DFT results

At the PBEsol+DMFT level, CaCuO₂ in Cmmm shows a maximum long-time d-shell magnetic moment in the paramagnetic phase of 0.781 μ_B and a maximum instantaneous local moment of a d shell of 0.916 μ_B. At the DD-PBE0 level, Ag₃TlZrS₄ in P4̄3m shows a computed Eg of 3.1 eV. According to PBEsol, CrTaF₆ in I4/mmm has a lattice parameter a of 5.820 Å, a length of lattice vector c of 8.236 Å, a density ρ of 4.131 g/cm^3 and an average nearest-neighbor distance of 1.977 Å. At the HSE12s level, strontium metaplumbate in I4/mcm shows a computed minimum vertical band gap of 1.044 eV and an orientationally averaged effective hole mass (harmonic average) of 0.515 m₀. In the lab, SrPbO3 (Pnma) shows a band gap of 1.76 eV (optical).